PBEsol+DMFT at 600 K, paramagnetic gives LaMnO4Sr (space group I4mm, No. 107) (double counting: following, kelvin: 600) a gap of the paramagnet by DMFT of 0.5 eV, a paramagnet's largest lasting local moment along one axis by DMFT of 3.9 μB and a largest instantaneous local moment along one axis by DMFT of 3.94 μB. DFT-PBE gives O3-NaCrO2 (space group R-3m) a largest atomic moment of 2.34 μB, a magnetisation of 0.00 T and a lead of parallel spins over the best other order of -57 meV per magnetic atom. r²SCAN+rVV10 predicts that aluminum oxyhydroxide (space group Pmn21, No. 31) has a volume of 7.0 Å³/atom. In experiments on it, the volume is 7.05 Å³/atom (diffraction). r²SCAN+rVV10 gives mercury selenide (space group R-3c, No. 167) a density of 6.23 g/cm³, an energy above competing phases of 155 meV/atom and a cohesive energy of 1.82 eV/atom. In experiments on HgSe (F-43m), the cohesive energy is 1.82 eV per atom (298 K). In experiments on HgSe (sphalerite, F-43m), the density is 8.25 g/cm³.